[PBEsol+U] (001)-oriented TiO2 surface (space group Pnma), t_film = 4.5 Å: calculated electronic band gap = 2.57 eV; vs experiment: bulk TiO2 (phase not stated): band gap = 3.0 eV (298 K)
[optB88-vdW] 2H-TaS2, 2D sheet, 3-layer stack: calculated electronic band gap = 0.00 eV
[DFT (LDA)] (110)-oriented ordered Sn0.5Si0.5O2 surface (space group I4_1/amd), t_film = 7.0 Å: calculated electronic band gap = 1.46 eV
[DFT-HSE06] (11-20)-oriented PbMgSeTe surface (space group R3m), t_film = 4.3 Å: calculated electronic band gap = 2.59 eV
[DFT-PBEsol] (110)-oriented CoCu2 surface (space group I4/mmm), t_film = 3.5 Å: calculated electronic band gap = 0.00 eV
[DFT-PBE] (100)-oriented ordered Mg0.2Cd0.2Hg0.6S surface (space group Imm2), t_film = 6.2 Å: calculated electronic band gap = 0.95 eV
[DFT-HSE06] Li3Bi (space group P6_3/mmc): calculated electronic band gap = 0.87 eV; vs experiment: Li3Bi (Fm-3m): band gap = 0.7 eV (thermal gap)
[DFT-PBEsol] PtSn4 (space group Ccce), (001) surface, 9.8 Å film: calculated electronic band gap = 0.00 eV; vs experiment: bulk PtSn4 (orthorhombic PtSn4 type, Ccce): band gap = 0 eV (metallic, no gap)
[RPBE] (111)-oriented K surface (space group Im-3m), t_film = 12.2 Å: calculated electronic band gap = 0.00 eV; vs experiment: bulk K (bcc, Im-3m): band gap = 0 eV (a metal, no gap)
[HSE06@PBE] zincblende BeS: calculated electronic band gap = 4.11 eV; vs experiment: band gap = 5.5 eV
[HSE06+D3(BJ)-ATM] Ag10SbPS8 (space group Cm): calculated electronic band gap = 1.68 eV
[DFT-PBEsol] (11-20)-oriented Al3As2Sb surface (space group P3m1), t_film = 6.2 Å (remark: doubtful: the gap is so narrow that the bands may be crossed or inverted): calculated electronic band gap = 0.05 eV
[HSE06@PBE] HgAs2O6 (space group P-31m), (11-20) surface, 5.0 Å film: calculated electronic band gap = 4.27 eV
[MS2] (11-20)-oriented NaAuTe surface (space group P6_3/mmc), t_film = 7.1 Å: calculated electronic band gap = 1.69 eV
[HSE06@PBE] (001)-oriented rutile-type SiO2 surface, t_film = 6.7 Å: calculated electronic band gap = 4.39 eV; vs experiment: bulk SiO2 (P42/mnm): optical gap = 8.75 eV (single crystal, 290 K, optical absorption threshold)
[DFT-r2SCAN] AlNi (space group R-3m): calculated electronic band gap = 0.00 eV; vs experiment: AlNi (CsCl structure, Pm-3m): band gap = 0 eV (metallic, no gap)
[HSE06@PBE] ordered W0.5Mo0.5S1.5Se0.5 (space group Cm): calculated electronic band gap = 1.42 eV
[rev-vdW-DF2] ZrTaS2Se2 (space group Pm): calculated electronic band gap = 0.00 eV
[DFT-HSE06] TiSn2O6 (space group C2): calculated electronic band gap = 4.54 eV
[PBE0@PBE] ordered K0.5Na0.5H (space group P4/mmm): calculated electronic band gap = 4.18 eV
[DFT-PBE] (010)-oriented ordered NbAs0.5P0.5 surface (space group Cm), t_film = 5.1 Å: calculated electronic band gap = 0.00 eV
[HSE06@PBE] Cd4Zn2Te3S3 (space group C2): calculated electronic band gap = 1.42 eV
[DFT (LDA)] WSSe (space group P-3m1), 2D sheet, 4-layer stack: calculated electronic band gap = 0.83 eV; vs experiment: WSSe (P3m1): optical gap = 1.9 eV (film, 1 layer, 0 K, photoluminescence)
[PBE0@PBE] (110)-oriented half-Heusler LiZnP surface, t_film = 18.3 Å: calculated electronic band gap = 2.61 eV; vs experiment: bulk LiZnP (F-43m): band gap = 2.04 eV (direct)